Simulation summary

- Br6 La1 Rb3 (R-3c, #167): DFT (r2SCAN) theoretical band gap Eg 4.59 eV
- Hg1 O2 Si1 (P6/mmm, #191): hybrid DFT (HSE06) theoretical band gap Eg 0.00 eV
- Ac2SeS2 (Pnma): hybrid DFT (HSE06) theoretical band gap Eg 1.87 eV
- Cd1 Hg2 Te4 Zn1 (I-42m, #121): hybrid DFT (HSE06) theoretical band gap Eg 0.84 eV
- K1 O6 Ta1 U1 (P4/nmm, #129): DFT (r2SCAN) theoretical band gap Eg 2.08 eV
- Au1 Bi1 Cl2 S1 (Cmcm, #63): r2SCAN+rVV10 theoretical band gap Eg 1.58 eV
- CdRh2Se4 (Fd-3m): DD-r2SCANH with spin-orbit coupling theoretical band gap Eg 0.99 eV
- Hf3 Pt4 Sb4 (I-42m, #121), start: r²SCAN: GW (G₀W₀@r2SCAN) theoretical band gap Eg 1.23 eV
- Ag2 Al4 Te7 (C2, #5): hybrid DFT (HSE06) theoretical band gap Eg 2.25 eV
- SrCoIO6 (P312): DFT (r2SCAN) theoretical band gap Eg 2.21 eV
- Bi1 I1 O3 Ra2 (P21/m, #11): hybrid DFT (HSE06) theoretical band gap Eg 4.37 eV
- Au2 K1 Si2 Sr1 (P-6m2, #187): DFT (r2SCAN) theoretical band gap Eg 0.00 eV
- Li3Ni3MnO8 (C2/m): r2SCAN+U theoretical band gap Eg 0.37 eV
- Cl4 Ti1 V1 (P2/c, #13): r2SCAN+U+rVV10 theoretical band gap Eg 1.96 eV
- ordered Br0.5Cl0.5O2 (P21, #4): HSE06+D3 theoretical band gap Eg 3.92 eV
- RbY2AsS2 (P-3m1): r2SCAN+rVV10 theoretical band gap Eg 1.00 eV
- IrVO4 (Cc): hybrid DFT (HSE06) theoretical band gap Eg 0.80 eV
- HeNiO2 (R-3m): r2SCAN+rVV10 theoretical band gap Eg 1.82 eV
- cubic perovskite calcium manganite: r2SCAN+U theoretical band gap Eg 1.02 eV; vs measured: CaMnO3 (Pnma): optical gap = 1.55 eV (at room temperature, from the onset of optical conductivity)
- N3 U1 Y1 (Pnma, #62): DFT-PBE theoretical band gap Eg 1.18 eV
- potassium tungstate (K2WO4) (P-3m1, #164): hybrid DFT (HSE06) theoretical band gap Eg 6.19 eV
- Tl3NbTe4 (I-43m): hybrid DFT (HSE06) theoretical band gap Eg 1.98 eV
- RbAu2Sb (P6222): hybrid DFT (HSE06) theoretical band gap Eg 1.75 eV
- Ni7O8 (P4/mmm): r2SCAN+U theoretical band gap Eg 0.00 eV
- Bi2 K3 Sc1 (Ibam, #72): hybrid DFT (HSE06) theoretical band gap Eg 1.09 eV
- Ag1 Cl6 Tc1 (C2, #5): HSE06+D3 theoretical band gap Eg 0.61 eV
- Ga1 Ge1 Mn2 Th1 (P4/nmm, #129): DFT (r2SCAN) theoretical band gap Eg 0.00 eV
- orthorhombic dicalcium germanide: DFT (r2SCAN) theoretical band gap Eg 0.61 eV
- LiLuTe2 (P-3m1): DD-r2SCANH with spin-orbit coupling theoretical band gap Eg 1.58 eV
- Mo1 O6 Sr3 (P-1, #2): hybrid DFT (HSE06) theoretical band gap Eg 3.38 eV
- orthorhombic lithium thioindate, start: r²SCAN: GW (G₀W₀@r2SCAN) theoretical band gap Eg 3.89 eV; vs measured: band gap = 3.57 eV (orthorhombic wurtzite-type (beta-NaFeO2 type), single crystal, 300 K, optical absorption edge)
- Fe1 H2 O4 V1 (Fdd2, #43): hybrid DFT (HSE06) theoretical band gap Eg 2.38 eV